Simulation summary

PBEsol+SOC run on cubic Y3SnC [Pm-3m, cubic] finished: electronic DOS in a window of about ±0.4 eV centered on the Fermi energy = 0.429 states/eV per atom
SCAN+rVV10 run on monoclinic HfWMo2Te8 [C2, monoclinic] finished: electronic DOS in a window of about ±0.4 eV centered on the Fermi energy = 0.510 states/eV per atom
DFT-PBEsol run on orthorhombic Li2LaPd2 [Fmmm, orthorhombic] finished: electronic DOS in a window of about ±0.4 eV centered on the Fermi energy = 0.396 states/eV per atom, maximum zone-centre phonon frequency ω_max of the modelled cell = 402.0 cm^-1
DFT-r2SCAN run on monoclinic Fe6Co2NiPd3 [C2/m, monoclinic] (remark: doubtful: it relaxed to a cell whose proportions differ from the given one's by over 8%) finished: electronic DOS in a window of about ±0.4 eV centered on the Fermi energy = 0.697 states/eV per atom, spin polarization ratio near the Fermi energy = -67.46 %, maximum zone-centre phonon frequency ω_max of the modelled cell = 302.6 cm^-1, maximum site-projected spin moment = 3.203 Bohr magnetons
DFT-r2SCAN run on spinel MgV2O4 [Fd-3m], +3% biaxial strain in the (001) plane (remark: not the ground state) finished: electronic DOS in a window of about ±0.4 eV centered on the Fermi energy = 0.376 states/eV per atom, spin polarization ratio near the Fermi energy = 99.57 %, maximum site-projected spin moment = 1.644 Bohr magnetons, strain-induced change in total energy = 1.211 meV per atom, average of the two in-plane principal stresses (tension taken as positive) = 1.798 GPa [experiment: MgV2O4 (Fd-3m): ordered moment = 0.47 μB (for V, the component along c, at a low temperature, by neutron diffraction, on a single crystal)]
DFT-HSE06 run on Ti3V2WRh3Ga3 [Imm2] finished: electronic DOS in a window of about ±0.4 eV centered on the Fermi energy = 0.201 states/eV per atom, spin polarization ratio near the Fermi energy = -71.20 %, maximum site-projected spin moment = 2.624 Bohr magnetons, ΔH_mix relative to TiVRhGa (F-43m) and TiWRhGa (F-43m) = -23.10 meV per atom
vdW-DF3-opt2 run on tetragonal CoGa2 [P4/mmm, tetragonal] finished: electronic DOS in a window of about ±0.4 eV centered on the Fermi energy = 0.538 states/eV per atom
rVV10 run on HfZrSnSe5Te [Cm] finished: electronic DOS in a window of about ±0.4 eV centered on the Fermi energy = 0.295 states/eV per atom, G_Hill = 12.97 GPa, polycrystalline Young's modulus (Hill) = 33.96 GPa, maximum zone-centre phonon frequency ω_max of the modelled cell = 220.8 cm^-1, ΔH_mix relative to Hf2SnSe5Te (Cm) and Zr2SnSe5Te (Cm) = -0.659 meV per atom, Poisson's ratio (Hill) = 0.309
AM05 run on orthorhombic MnFeNi4 [Pmmm, orthorhombic] finished: electronic DOS in a window of about ±0.4 eV centered on the Fermi energy = 1.441 states/eV per atom, spin polarization ratio near the Fermi energy = -8.43 %, maximum site-projected spin moment = 2.844 Bohr magnetons
WC run on orthorhombic ordered NbMo0.5W0.5 [Ama2, orthorhombic] finished: electronic DOS in a window of about ±0.4 eV centered on the Fermi energy = 0.982 states/eV per atom
rVV10 run on 1T-VSe2 finished: electronic DOS in a window of about ±0.4 eV centered on the Fermi energy = 0.710 states/eV per atom, spin polarization ratio near the Fermi energy = 26.47 %, maximum zone-centre phonon frequency ω_max of the modelled cell = 309.0 cm^-1, maximum site-projected spin moment = 0.811 Bohr magnetons
DFT-r2SCAN run on tetragonal Zr3Ti2Ag [P4/mmm, tetragonal] finished: electronic DOS in a window of about ±0.4 eV centered on the Fermi energy = 1.073 states/eV per atom
DFT-r2SCAN run on paramontroseite VO2 [Pnma], -1.2% biaxial strain in the (010) plane finished: electronic DOS in a window of about ±0.4 eV centered on the Fermi energy = 0.410 states/eV per atom, spin polarization ratio near the Fermi energy = 99.91 %, maximum site-projected spin moment = 0.912 Bohr magnetons, strain-induced change in total energy = 1.640 meV per atom, average of the two in-plane principal stresses (tension taken as positive) = -2.106 GPa
DFT-HSE06 run on bcc Li finished: electronic DOS in a window of about ±0.4 eV centered on the Fermi energy = 0.408 states/eV per atom
TM run on tetragonal ScNbGe [P4/nmm, tetragonal] finished: electronic DOS in a window of about ±0.4 eV centered on the Fermi energy = 0.750 states/eV per atom
r2SCAN+SOC run on orthorhombic W3S8O [Cmmm, orthorhombic] finished: electronic DOS in a window of about ±0.4 eV centered on the Fermi energy = 0.480 states/eV per atom
DFT (LDA) run on tetragonal Hf2Zr2VMoNi2 [I4mm, tetragonal] finished: electronic DOS in a window of about ±0.4 eV centered on the Fermi energy = 1.172 states/eV per atom, maximum site-projected spin moment = 0.000 Bohr magnetons
DFT-r2SCAN run on orthorhombic Co2RhNi3Zn6 [Immm, orthorhombic] finished: electronic DOS in a window of about ±0.4 eV centered on the Fermi energy = 0.583 states/eV per atom
DFT-PBEsol run on Sr2Ru4Ge2AsP [Amm2] finished: electronic DOS in a window of about ±0.4 eV centered on the Fermi energy = 0.464 states/eV per atom, G_Hill = 64.44 GPa, polycrystalline Young's modulus (Hill) = 157.8 GPa, maximum zone-centre phonon frequency ω_max of the modelled cell = 382.9 cm^-1, ΔH_mix relative to SrRu2GeP (I4mm) and SrRu2GeAs (I4mm) = -0.735 meV per atom, Poisson's ratio (Hill) = 0.224
DFT-PBEsol run on monoclinic Ni5Si [C2/m, monoclinic] finished: electronic DOS in a window of about ±0.4 eV centered on the Fermi energy = 1.285 states/eV per atom, spin polarization ratio near the Fermi energy = -6.94 %, maximum site-projected spin moment = 0.102 Bohr magnetons
DFT-r2SCAN run on In4AlBi4Sb [P1] finished: electronic DOS in a window of about ±0.4 eV centered on the Fermi energy = 0.063 states/eV per atom, ΔH_mix relative to In4AlSb5 (I-4) and In4AlBi5 (I-4) = 1.585 meV per atom
DFT-r2SCAN run on tetragonal Ti3WAl2 [P4/mmm, tetragonal] finished: electronic DOS in a window of about ±0.4 eV centered on the Fermi energy = 0.650 states/eV per atom
DFT-PBEsol run on triclinic YZr4O9 [P1, triclinic], under 7.5 GPa finished: electronic DOS in a window of about ±0.4 eV centered on the Fermi energy = 0.274 states/eV per atom
rVV10 run on trigonal GeTe [P3m1, trigonal] finished: electronic DOS in a window of about ±0.4 eV centered on the Fermi energy = 0.122 states/eV per atom
rev-vdW-DF2 run on ScGa3Se4Te2 [C2] finished: electronic DOS in a window of about ±0.4 eV centered on the Fermi energy = 0.518 states/eV per atom
DFT-r2SCAN run on rhombohedral Ge3C4 [R3m, rhombohedral] finished: electronic DOS in a window of about ±0.4 eV centered on the Fermi energy = 0.110 states/eV per atom
DFT-r2SCAN run on ZnAgIn2Al6 [Amm2] finished: electronic DOS in a window of about ±0.4 eV centered on the Fermi energy = 0.308 states/eV per atom, G_Hill = 28.34 GPa, polycrystalline Young's modulus (Hill) = 74.36 GPa, maximum zone-centre phonon frequency ω_max of the modelled cell = 365.7 cm^-1, ΔH_mix relative to ZnInAl3 (Cm) and AgInAl3 (Cm) = -1.008 meV per atom, Poisson's ratio (Hill) = 0.312
DFT-PBEsol run on oP10-FeB4 finished: electronic DOS in a window of about ±0.4 eV centered on the Fermi energy = 0.356 states/eV per atom, G_Hill = 196.7 GPa, polycrystalline Young's modulus (Hill) = 481.8 GPa, Poisson's ratio (Hill) = 0.225, polycrystalline longitudinal elastic wave velocity v_l = 10.89 km/s, shear sound speed (polycrystalline) = 6.485 km/s
DFT-HSE06 run on Fe5CoTe6 [R-3] finished: electronic DOS in a window of about ±0.4 eV centered on the Fermi energy = 0.272 states/eV per atom, spin polarization ratio near the Fermi energy = 56.81 %, maximum site-projected spin moment = 3.504 Bohr magnetons
r2SCAN+SOC run on rhombohedral Ge2Si3C2 [R3m, rhombohedral] finished: electronic DOS in a window of about ±0.4 eV centered on the Fermi energy = 0.124 states/eV per atom
DFT-r2SCAN run on SrNiSn3 [Fmm2] finished: electronic DOS in a window of about ±0.4 eV centered on the Fermi energy = 0.349 states/eV per atom
vdW-DF2 run on orthorhombic Ag2SO2 [Fdd2, orthorhombic] (remark: doubtful: it relaxed to a cell whose proportions differ from the given one's by over 8%) finished: electronic DOS in a window of about ±0.4 eV centered on the Fermi energy = 0.657 states/eV per atom